Calculated properties

crystal; space group; case; experimental value; theory; result
NaNbO3; R3m; -; NaNbO3 (orthorhombic, Pbcm): density = 4.55 g/cm³; DFT-PBE; "length of lattice vector a 5.634 Å; unit-cell edge length c 6.971 Å; mass density 4.261 g/cm³; mean distance to the closest neighbouring atom 2.025 Å; shortest Na–X distance (X in the first shell) 2.558 Å; largest Na–ligand distance in the first coordination shell 2.558 Å"
BaCuF4; Cmc21, no. 36; under biaxial strain of +3% in the (001) plane; BaCuF4 (Cmc21): a = 4.476, b = 13.972, c = 5.551 Å (on the paper's own axes); DFT-PBE; "length of lattice vector a 4.427 Å; b 15.08 Å; unit-cell edge length c 5.605 Å; mass density 4.913 g/cm³; mean distance to the closest neighbouring atom 2.131 Å; shortest Cu–X distance (X in the first shell) 1.964 Å"
TaNb3AsP3; Cm, no. 8; -; -; DFT-PBEsol; "length of lattice vector a 11.85 Å; b 3.352 Å; unit-cell edge length c 6.685 Å; mass density 8.179 g/cm³; mean distance to the closest neighbouring atom 2.523 Å; lattice angle β of the conventional cell 106.4 °"
TiTaNbCo9; P4mm; +1.6% biaxial strain in the (001) plane; -; DFT-PBEsol; "length of lattice vector a 3.625 Å; unit-cell edge length c 10.51 Å; mass density 10.25 g/cm³; mean distance to the closest neighbouring atom 2.509 Å; shortest Nb–X distance (X in the first shell) 2.524 Å; largest Nb–ligand distance in the first coordination shell 2.563 Å"
La2Rh3Ni2B4; Fmmm, no. 69; -; -; DFT-PBE; "length of lattice vector a 5.388 Å; b 10.44 Å; unit-cell edge length c 10.83 Å"
NaPbMnF6; P321, no. 150; -; -; PBE+U; "length of lattice vector a 9.876 Å; unit-cell edge length c 4.950 Å"
ZrPtNi2Si4; Pm, no. 6; -; -; DFT-PBEsol; "length of lattice vector a 5.015 Å; b 3.553 Å; unit-cell edge length c 6.297 Å; mass density 7.655 g/cm³; mean distance to the closest neighbouring atom 2.350 Å; lattice angle β of the conventional cell 93.90 °"
Sr2TiTaO6; P4/mmm, no. 123; under biaxial strain of +1.5% in the (001) plane; -; DFT-PBEsol; "length of lattice vector a 4.027 Å; unit-cell edge length c 7.879 Å; mass density 6.500 g/cm³; mean distance to the closest neighbouring atom 2.135 Å; shortest O–X distance (X in the first shell) 1.966 Å; largest O–ligand distance in the first coordination shell 2.013 Å"
Ag3Cu3Sn2; Pmm2, no. 25; under biaxial strain of -1.5% in the (001) plane; -; DFT-PBEsol; "length of lattice vector a 4.464 Å; b 5.677 Å; unit-cell edge length c 5.064 Å; mass density 9.725 g/cm³; mean distance to the closest neighbouring atom 2.729 Å; shortest Cu–X distance (X in the first shell) 2.672 Å"
RuCoNiSi6; Imm2, no. 44; under biaxial strain of +1% in the (001) plane; -; DFT-PBE; "length of lattice vector a 3.850 Å; b 5.651 Å; unit-cell edge length c 11.46 Å; mass density 5.159 g/cm³; mean distance to the closest neighbouring atom 2.345 Å; shortest Si–X distance (X in the first shell) 2.322 Å"
RhCo3Si4; R3, no. 146; under biaxial strain of +1.6% in the (0001) plane; -; DFT-PBE; "length of lattice vector a 6.471 Å; unit-cell edge length c 7.767 Å; mass density 6.934 g/cm³; mean distance to the closest neighbouring atom 2.345 Å; shortest Rh–X distance (X in the first shell) 2.400 Å; largest Rh–ligand distance in the first coordination shell 2.817 Å"
HgZnPI; Pmm2, no. 25; under biaxial strain of -1% in the (001) plane; -; DFT-PBEsol; "length of lattice vector a 4.069 Å; b 4.383 Å; unit-cell edge length c 6.233 Å; mass density 6.330 g/cm³; mean distance to the closest neighbouring atom 2.455 Å; shortest Zn–X distance (X in the first shell) 2.311 Å"
MnCoPt2; Pmmm, no. 47; -3.6% uniaxial strain parallel to [100]; -; DFT-PBEsol; "length of lattice vector a 2.603 Å; b 3.727 Å; unit-cell edge length c 5.387 Å; mass density 16.01 g/cm³; mean distance to the closest neighbouring atom 2.603 Å; shortest Co–X distance (X in the first shell) 2.603 Å"
Pr3Ni13B2; P6/mmm, no. 191; -; a = 5.048 Å (298 K); DFT-PBE; "length of lattice vector a 5.039 Å; unit-cell edge length c 10.92 Å"
In2GaAlO6; P-6m2, no. 187; P = 4 GPa; -; DFT (LDA); "length of lattice vector a 3.240 Å; unit-cell edge length c 11.78 Å; mass density 6.548 g/cm³; mean distance to the closest neighbouring atom 1.931 Å; shortest Ga–X distance (X in the first shell) 1.870 Å; largest Ga–ligand distance in the first coordination shell 1.936 Å"
ErMn6Sn6; P6/mmm; -; a = 5.52, c = 9.007 Å; DFT-PBE; "length of lattice vector a 5.443 Å; unit-cell edge length c 8.972 Å"